Simulation summary

At the AM05 level, alpha-calcium silicon nitride shows a formation enthalpy of -1.26 eV/atom.
At the GGA-PBEsol level, cadmium(II) oxide [Fm-3m] shows a volume per atom of 12.9 Å³ per atom. Measurements on it find a volume of 12.94 Å³/atom (diffraction).
At the vdW-DF-cx level, NaInTe2 [I4/mcm] shows a volume per atom of 30.4 Å³ per atom. Measurements on it find a volume of 31.53 Å³/atom (diffraction).
At the r2SCAN+rVV10 level, orpiment (arsenic(III) sulfide) shows an energy required to separate the solid into free neutral atoms of 3.24 eV/atom. As measured, As2S3 (phase not stated) has a cohesive energy of 3.32 eV per atom (heats of formation).
According to AM05, HgCdSBr [Cmmm] has a lattice parameter a of 9.622 Å, a b-axis lattice constant of 17.074 Å and a unit cell dimension c of 5.378 Å.
According to r2SCANh, B2 cesium iodide (geometry optimized at the r²SCAN+rVV10 level) has a calculated E_g^dir of 5.27 eV. As measured, CsI (Pm-3m) has a band gap of 6.1 eV (CsCl type, mostly low-temperature values).
According to B3LYP, Cu2NiSn [Fm-3m] has a formation enthalpy of 0.11 eV/atom. Measurements on Cu2NiSn (alloy, Fm-3m) find a formation enthalpy of -56.39 kJ/mol (298 K, tin solution drop calorimetry).
According to revPBE+D3, ZrGeTe4 [Cmc21] has a volume per atom of 27.3 Å³ per atom. Measurements on it find a volume of 29.04 Å³/atom (150 K, diffraction).
According to GGA-PBEsol, L21 Pd2TiIn has a formation enthalpy of -0.61 eV/atom.
According to r²SCAN, delta-AuSn [P63/mmc] has a lattice parameter a of 4.356 Å and a unit cell dimension c of 5.610 Å. When it is measured, a = 4.314, c = 5.512 Å (NiAs type).
According to rVV10, 1T-titanium ditelluride [P-3m1] has a net magnetization of 0.00 μB/atom.
According to r²SCAN, α-LiAlSi2O6 has a volume per atom of 9.7 Å³ per atom. In experiments on it, the volume is 9.73 Å³/atom (297 K, diffraction).
According to PBE+D3, A15 Cr3Ga has a volume per atom of 11.8 Å³ per atom. As measured, it has a volume of 12.58 Å³/atom (diffraction).
At the LDA level, cubic perovskite barium iridate shows a lattice parameter a of 3.961 Å. In experiments on it, a = 4.101 Å (diffraction).
According to HSE, filled skutterudite CeFe4P12 has a B_0 of 162 GPa. In experiments on CeFe4P12 (Im-3), the bulk modulus is 162 GPa (filled skutterudite, high-pressure X-ray diffraction).
At the PBE+D3 level, ScAg2 [I4/mmm] shows a volume per atom of 18.1 Å³ per atom.
According to r2SCAN+D3, B27 titanium monosilicide has a lattice parameter a of 6.457 Å, a b-axis lattice constant of 3.612 Å and a unit cell dimension c of 4.962 Å. In the lab, it shows a = 6.55, b = 3.64, c = 4.99 Å (published cell of synthetic TiSi, on the paper's own axes).
At the HSE level, K4Nb2S11 [Pca21] (geometry optimized at the r²SCAN+rVV10 level) shows a calculated bandgap of 2.28 eV.
At the GGA-PBEsol level, Pb3(B3O7)(NO3) [Pnma] shows a calculated bandgap of 3.02 eV.
At the r2SCAN+D4 level, double perovskite barium yttrium tantalate [Fm-3m] shows a volume per atom of 15.1 Å³ per atom.
At the LC-ωPBE level, dithallium tritelluride [Cc] (geometry optimized at the r²SCAN+rVV10 level) shows a calculated bandgap of 4.33 eV. Experiment gives Tl2Te3 (C2/c) a band gap of 0.7 eV (single crystal, conductivity and Hall effect).
According to GGA-PBEsol, CaSi2B2O8 [Pnma] has a volume per atom of 10.5 Å³ per atom. Experimentally, it has a volume of 10.45 Å³/atom (298 K, diffraction).
According to HSE, zinc(II) selenide has a single-crystal elastic constant C33 of 86.5 GPa, a single-crystal elastic constant C44 of 40.1 GPa and a single-crystal elastic constant C66 of 40.1 GPa. Experimentally, ZnSe (F-43m) has a C44 of 39.84 GPa (zinc blende).
According to LAK, strontium hydroxide [Pnma] has a calculated bandgap of 4.57 eV.